Static dielectric constant: calculated and measured

### Li2W2O7 (P-1)
| source | value | notes |
|---|---|---|
| experiment | 12.2 | polycrystal, 94.1% dense, microwave measurement at 9.8 GHz |
| HSE06 | 9.3 | calculated |
| r²SCAN | 9.34 | calculated |

### C-type Lu2O3
| source | value | notes |
|---|---|---|
| experiment | 12.5 | polycrystal, 298 K |
| r²SCAN | 12.6 | calculated |
| r²SCANh | 12.1 | calculated |

### Ni3TeO6 (R3)
| source | value | notes |
|---|---|---|
| experiment | 11 | radio-frequency dielectric measurement |
| r²SCAN+U and HSE06 | 9.45 | calculated |

### fergusonite NdNbO4
| source | value | notes |
|---|---|---|
| experiment | 19.6 | ceramic, microwave frequency |
| r²SCAN | 20.6 | calculated |

### monoclinic double perovskite Ba2NdNbO6 (C2/m)
| source | value | notes |
|---|---|---|
| experiment | 44 | Hakki-Coleman resonator |
| r²SCAN | 46.6 | calculated |

### orthorhombic Sb2S3
| source | value | notes |
|---|---|---|
| experiment | 15 | in the basal plane |
| experiment | 180 | stibnite, along c, 298 K, at 1 kHz |
| r²SCAN | 60.1 | calculated |

### TlI (Cmcm)
| source | value | notes |
|---|---|---|
| experiment | 21.2 | orthorhombic, 293 K, at 10 kHz |
| experiment | 20.4 | - |
| r²SCAN | 22.3 | calculated |
| r²SCAN+rVV10 | 20.4 | calculated |

### orthorhombic Sb2Se3
| source | value | notes |
|---|---|---|
| experiment | 110 | 298 K, approximate, 10-16.5 GHz |
| r²SCAN | 60.8 | calculated |
| GGA-PBEsol | 80.3 | calculated |
| GGA-PBE | 64.7 | calculated |

### MnTa2O6 (Pbcn)
| source | value | notes |
|---|---|---|
| experiment | 20.3 | ceramic, microwave frequency |
| r²SCAN+U and HSE06 | 18.7 | calculated |

### BN (F-43m)
| source | value | notes |
|---|---|---|
| experiment | 7.1 | zincblende |
| HSE06 | 6.66 | calculated |
| LDA | 6.728 | calculated |
| r²SCAN | 6.93 | calculated |

### PbBi2Nb2O9 (Cmc21)
| source | value | notes |
|---|---|---|
| experiment | 170 | ceramic, 298 K, small-signal, approximate |
| r²SCAN | 84.6 | calculated |

### B1 SrO
| source | value | notes |
|---|---|---|
| experiment | 13.3 | 273 K, at 2 MHz |
| experiment | 13.2 | NaCl type |
| experiment | 13.1 | rocksalt |
| PBE0 | 17.4 | calculated |
| r²SCAN | 16.97 | calculated |
| HSE06 | 17.7 | calculated |

### La2Zr2O7 (Fd-3m)
| source | value | notes |
|---|---|---|
| experiment | 25 | ceramic |
| HSEsol | 27 | calculated |
| r²SCAN | 30.2 | calculated |
| HSE06 | 30.4 | calculated |

### ZnAs2 (P21/c)
| source | value | notes |
|---|---|---|
| experiment | 15 | - |
| r²SCAN | 12.8 | calculated |

### antiferroelectric orthorhombic PbHfO3
| source | value | notes |
|---|---|---|
| experiment | 390 | 300 K, at 100 kHz |
| experiment | 90 | powder |
| HSE06 | 100 | calculated |
| LDA | 82.2 | calculated |
| r²SCAN | 82.6 | calculated |

### ZrSiO4 (I41/amd)
| source | value | notes |
|---|---|---|
| experiment | 12 | zircon, 293 K |
| experiment | 12.5 | zircon |
| HSE06 | 12.1 | calculated |
| r²SCAN | 12.37 | calculated |
| LDA | 12.1 | calculated |